First-principles data

Fe$_2$RuZnN [P4/mmm, no. 123] by r²SCAN → volume per atom 12 Å³/atom
LaYPdGa [Amm2, no. 38] by r²SCAN → volume per atom 25 Å³/atom
TmNiGa$_2$ [Cmcm, no. 63] by r²SCAN → volume per atom 16 Å³/atom
BaCrOsO$_6$ [P312, no. 149] by r²SCAN → volume per atom 14 Å³/atom
AgSnTeS4 [Imma] by r²SCAN → volume per atom 24 Å³/atom
Ni$_2$RhPt$_8$ [C2/m, no. 12] by r²SCAN → volume per atom 14 Å³/atom
rhodium monosilicide (RhSi) [P2$_1$/c, no. 14] by r²SCAN → volume per atom 13 Å³/atom [observed: volume 13.04 Å³/atom (diffraction)]
Li2MgIrO4 [P2/m] by r²SCAN → volume per atom 9 Å³/atom
Ba2Au3Bi [Fmmm] by r²SCAN → volume per atom 31 Å³/atom
KAgCoBr$_4$ [I$\bar{4}$, no. 82] by r²SCAN+U+rVV10 → volume per atom 32 Å³/atom
CaZn3 [Pnma] by r²SCAN → volume per atom 19 Å³/atom
NbV$_6$Ru$_5$ [Cmmm, no. 65] by r²SCAN → volume per atom 14 Å³/atom
MgZnS2 [Cm] by r²SCAN → volume per atom 21 Å³/atom
Mg$_2$Ir [Cmcm, no. 63] by r²SCAN → volume per atom 16 Å³/atom
Tl3AmSe3 [P21/m] by r²SCAN+rVV10 → volume per atom 32 Å³/atom
SrPtIn4 [Pmma] by r²SCAN → volume per atom 25 Å³/atom